We ran DFT (LDA) on a sheet of Pb4Te3Se (remark: doubtful) and found that its electron affinity is 3.88 eV.
We ran DFT-PBE on ZnSiO3 in R32 and found that its min. optical phonon freq. at Γ (imag. as negative) is 76.17 cm⁻¹.
We ran rev-vdW-DF2 on layered hexagonal aluminum nitride (+0.75% biaxial strain in the (10-10) plane) and found that its energy relative to the unstrained structure is 1.053 meV/atom and its mean in-plane normal stress in the tension-positive convention is 2.256 GPa.
When ordered Hf0.4Zr0.4Ti0.2N in R-3m, rhombohedral is calculated with rSCAN, the average volume per atom is 11.3 A^3/atom.
We ran DFT-r2SCAN on InSnTe2 in P4/mmm (+1% biaxial strain in the (001) plane) and found that its perpendicular strain ε_⊥ along the (001) normal is -0.361 %.
When TiPtSe4 in P2/m, monoclinic is calculated with PBE+D3(BJ), the E_f is -0.66 eV per atom.
When an isolated sheet of MoReS3Se is calculated with DFT-r2SCAN, the density of states within about 0.2 eV of the Fermi energy is 0.572 states/eV per atom.
When In3AlO6 in R3 (-0.8% uniaxial strain along [0001]) is calculated with SevenNet-l3i5 (machine-learned potential), the average volume per atom is 11.9 A^3/atom.
When vacancy-ordered double perovskite cesium hexachlorostannate in Fm-3m, cubic (-3% biaxial strain in the (001) plane) is calculated with rSCAN, the calculated E_g^dir is 2.931 eV. In the lab, unstrained Cs2SnCl6 (Fm-3m) shows an optical gap of 4.39 eV (powder, UV-vis absorption edge).
We ran MACE-MPA-0 (machine-learned potential) on KTaO3 in Cmcm and found that its average volume per atom is 20.5 A^3/atom. Experiment gives KTaO3 (Pm-3m) a volume of 12.69 Å³/atom (298 K, diffraction).
We ran DFT-PBE on fluorite-type platinum dialuminide in Fm-3m, cubic (-2% biaxial strain in the (001) plane) and found that its density of states within about 0.2 eV of the Fermi energy is 0.397 states/eV per atom, its ⟨v_F⟩ is 9.727 10⁵ m/s, its energy relative to the unstrained structure is 6.387 meV/atom and its mean in-plane normal stress in the tension-positive convention is -2.725 GPa.
When Cd2ZnTe3 in Cm (-1% uniaxial strain along [001]) is calculated with Stillinger-Weber (force field), the average volume per atom is 31.9 A^3/atom.